DFT results

Compound & Symmetry & Case & Theory & Remark & Result & measured \\
\hline
HfMn$_2$P$_2$ & - & (100)-oriented film, thickness t ≈ 8 Å (ordered-cell indices), Re substitution at the outermost Mn sites & DFT-r2SCAN & - & workfunction 4.66 eV & - \\
La$_2$Zn$_5$Al$_3$ & No. 115 & neutral lanthanum monovacancy, 40-atom simulation cell & DFT-HSE06 & - & average DOS within approximately ±0.4 eV of the Fermi level 0.368 states/eV per atom & - \\
RhAg$_8$ & No. 139 & neutral silver monovacancy (next to 11 Ag and 1 Rh), in the rhodium-rich limit, using a cell of 27 atoms & SG4 & doubtful: it includes the strain energy of another functional's geometry & formation energy 1.50 eV & - \\
24R-silicon carbide & - & lithium substituting for silicon (site 4 of 8), 3.12% Li doping & DFT-HSE06 & doubtful: the moment doesn't fit the electron count, so bands are partly filled on this k-mesh & calculated widest band gap in the vicinity of the Fermi level 0.674 eV; calculated occupied-unoccupied gap 0.000 eV; net spin magnetic moment per cell 1.5 μB; largest atomic spin magnetic moment 0.337 μB & undoped SiC (24R, R3m): band gap = 2.73 eV (8 K, exciton energy gap) \\
titanium ditelluride (TiTe$_2$) & No. 186 & atomically thin sheet, 1L nanosheet & r²SCAN+D3(BJ) & - & workfunction 4.92 eV & TiTe2 (1T-CdI2 type, P-3m1): work function = 5.5 eV ((001) face, very-low-energy electron diffraction) \\
chalcopyrite silver aluminium sulfide & - & nickel substituting for silver, 1 in every 8 substituted & r²SCAN+rVV10 & - & net spin magnetic moment per cell 1 μB; largest atomic spin magnetic moment 0.889 μB & - \\
VMoP$_2$ & No. 164 & - & DFT-PBEsol & - & formation enthalpy -0.83 eV atom⁻¹ & - \\
W$_2$Fe$_3$Si & No. 194 & - & DFT-PBEsol & - & calculated electronic band gap 0.00 eV & - \\